DFT results

According to HSE06@PBE, Si₅C₄Ge in I4̄ (+1% (001) biaxial strain, out-of-plane dimension fixed) has a calculated band gap of 1.64 eV.
At the DFT-r2SCAN level, ZnGe3O7 in C2 shows a formation energy of -1.77 eV per atom.
At the DFT (LDA) level, FeO in I-4m2 shows a density of states within about 0.4 eV of the Fermi level of 1.107 states/eV per atom and a largest spin moment on one atom of 2.235 μB. Experimentally, FeO (Fm-3m) has an ordered moment of 4.03 μB (for Fe, for the composition Fe₀.₉₉O, at 8 K, by neutron diffraction, on a powder).
According to DFT-PBE, BaCaMn₂O₆ in P6̄m2 (remark: not the ground state; doubtful: the gap is so narrow that the bands may be inverted) has a hole mass (harmonic mean over directions) of 2.813 m_e.
According to PBE+D3, fcc Ag has a volume of 16.7 Å³ per atom. In the lab, it shows a volume of 17.06 Å³/atom (diffraction).
At the DFT-PBE level, Ba₂ZrTiO₆ in Amm2 shows an electron effective mass of 0.69 electron masses.
According to PBE+U, NaScMnO₄ in Imma has a formation energy of -2.62 eV per atom.
According to DFT-PBE, Er₃Mn₈B₆ in Fmmm has a lattice constant a of 5.108 Å, a lattice constant b of 9.236 Å and a lattice constant c of 17.17 Å.
According to SevenNet-0+D3(BJ) (machine-learned potential), HfPtS₄ in P2/m ((100)-plane biaxial strain: -3.6%) has a lowest optical phonon at the zone centre (negative if imaginary) of 37.56 cm⁻¹.
At the DFT-PBEsol level, MnFePd₃Ni₃ in Pmm2 (uniaxially strained by +2.4% along [001]) shows a density of states within about 0.2 eV of the Fermi level of 0.721 states/eV per atom, a spin polarisation near the Fermi level of -38.66 %, a largest spin moment on one atom of 3.602 μB, an energy relative to the unstrained cell of 3.234 meV/atom and a uniaxial stress, positive in tension of 3.619 GPa.
At the optB88-vdW level, Ti₃Ta₃Al₂C₄ in P3̄m1 (+1.6% (112̄0) biaxial strain, out-of-plane dimension fixed) shows a density of states within about 0.4 eV of the Fermi level of 0.308 states/eV per atom.
At the DFT (LDA) level, CuHFCl in R3m shows an electron effective mass of 0.34 electron masses.
According to MACE-MPA-0 (machine-learned potential), Pt₃PdSi₂ in Amm2 ((010)-plane biaxial strain: +1%) has a volume of 14.9 Å³ per atom.
At the DFT-PBE level, GeSiN2O in Cm (+2% uniaxial strain along [010]) shows an electron effective mass of 0.45 electron masses.
According to DFT-PBE, TaNbAsSb in Pc has a formation energy of -0.26 eV per atom.
According to DFT-PBE, Sr₂HfSnO₆ in P4/m (remark: without LO-TO splitting) has a highest zone-center phonon of 743 cm⁻¹.
At the rVV10 level, LuYAg₆ in R3̄m (remark: doubtful: it includes the strain energy of another functional's geometry) shows a formation energy of -0.20 eV per atom.
At the DFT-PBEsol level, TaNbCo₄ in P6̄m2 ((0001)-plane biaxial strain: +2.4%) shows a volume of 12.6 Å³ per atom.
According to DFT-PBEsol, NdVO3 in Pm-3m (on the lattice of NdCrO3) has a calculated band gap of 0.00 eV.
According to DFT-PBEsol, YFe₂ in Fd3̄m (at the lattice parameters of ZrFe₂) has a density of states within about 0.2 eV of the Fermi level of 0.771 states/eV per atom, a spin polarisation near the Fermi level of 1.21 % and a largest spin moment on one atom of 1.491 μB. As measured, unstrained YFe2 (cubic, Fd-3m) has an ordered moment of 1.77 μB (for Fe, from net magnetization and neutron Y moment).
At the DFT-PBE level, Hg3SeTe2 in P3m1 (remark: doubtful: the k-mesh, or the interpolation on it, may be too coarse) shows a transverse speed of sound in a polycrystal of 1.248 km/s and an elastic Debye temperature of 128.0 K.
According to PBE+D3(BJ), MoReS3Se in Pm has a shortest distance from S to its first shell of neighbours of 2.369 Å and a longest distance from S to its first shell of neighbours of 2.451 Å.
At the GFN1-xTB (tight binding) level, Al₆PNAs₄ in Pmm2 shows a volume of 19.6 Å³ per atom.
At the DFT (LDA) level, MnTiO3 in R3c (-2.25% biaxial strain in the (0001) plane) shows a magnetic moment of 0.00 μB per atom.
At the PET-OMat-S (machine-learned potential) level, ZrTa2W2Cr in C2/m shows a lowest optical phonon at the zone centre (negative if imaginary) of 85.68 cm⁻¹.
According to DFT-r2SCAN, MnFe₂ in P3̄m1 has a density of states within about 0.2 eV of the Fermi level of 1.599 states/eV per atom and a mean Fermi velocity of 2.972 10⁵ m/s.
At the PBE+D3(BJ) level, W₂S₃Te in Imm2 (uniaxially strained by -0.5% along [100]) shows a volume of 19.3 Å³ per atom.
According to PBE+D3(BJ), Pt₃S₂Se₄ in P3̄m1 (uniaxially strained by +0.75% along [112̄0]) has an energy relative to the unstrained cell of 0.487 meV/atom and a uniaxial stress, positive in tension of 1.075 GPa.
At the DFT-PBEsol level, Hf3GeO8 in P-42m (on the lattice of Hf3ZrO8) (remark: without LO-TO splitting) shows a highest zone-center phonon of 703 cm⁻¹.
According to DFT-r2SCAN, Mg₆Zn₂CN in P4/mmm ((100)-plane biaxial strain: +0.8%) has a density of states within about 0.2 eV of the Fermi level of 0.320 states/eV per atom.
At the revPBE level, HfWN₂ in P6̄m2 (uniaxially strained by -2.4% along [0001]) shows a density of states within about 0.2 eV of the Fermi level of 0.365 states/eV per atom.
At the DFT (LDA) level, Nb₄TiCN₄ in R3m (under 7.5 GPa) shows a density of states within about 0.2 eV of the Fermi level of 0.433 states/eV per atom.